| crystal | symmetry | system | functional | remark | result | observed |
|---|---|---|---|---|---|---|
| V₄NbGa₃ | #139 | - | DFT-r2SCAN | - | volume 14.3 Å³/atom | - |
| NaBiSn2O6 | P4/mmm | - | SevenNet-l3i5+D3(BJ) (machine-learned potential) | - | C44 58.44 GPa; Poisson's ratio (Hill) 0.297; polycrystalline longitudinal sound velocity 5.927 km s⁻¹; transverse wave speed c_T in a polycrystalline solid 3.184 km s⁻¹; Debye temperature derived from elastic moduli 447.1 K | - |
| Cd₄SnS₅ | #166 | - | DFT-r2SCAN | doubtful: the reference from which the result counts may be unsound | ΔH_f -0.65 eV atom⁻¹ | - |
| UCu₂Si₂ | #129 | (100) biaxial strain, ε = +3% | DFT-PBEsol | - | net spin moment 0.45 Bohr magnetons per atom | unstrained UCu2Si2 (I4/mmm): saturation moment per atom = 0.31 μB (single crystal, 4.2 K, magnetisation) |
| Ba₅Si | #123 | - | DFT-PBEsol | - | volume 47.8 Å³/atom | - |
| Heusler Ni₂CuSn | - | (111) biaxial strain, ε = -3% | DFT-HSE06 | - | computed VBM–CBM gap 0.00 eV | - |
| WPt₄Cu₃ | #139 | - | DFT-HSE06 | doubtful: it includes the strain energy of another functional's geometry | ΔH_f -0.24 eV atom⁻¹ | - |
| Cs₃MoO₃H₃ | #146 | uniaxially strained by +1% along [11̄00] | DFT-HSE06 | - | CBM effective mass 1.01 mₑ | - |
| WSe2 | P-6m2 | at 8 GPa | GW (G0W0 from PBEsol) | - | computed VBM–CBM gap 1.33 eV | WSe2 (P-6m2): optical gap = 1.74 eV (film, 1 layer, 0 K, photoluminescence of the neutral exciton) |
| ScAuAl | #190 | (101̄0) biaxial strain, ε = -0.8% | DFT-PBEsol | doubtful: the k-mesh, or the interpolation on it, may be too coarse | E_strained − E_unstrained 1.403 meV/atom | - |
| Tl₅CuO₂Te | #123 | - | DFT-r2SCAN | - | volume 28.4 Å³/atom | - |
| B₄BiAsSb₂ | #38 | (001) biaxial strain, ε = +0.8% | GW (G0W0 from HSE06) | - | computed VBM–CBM gap 1.06 eV | - |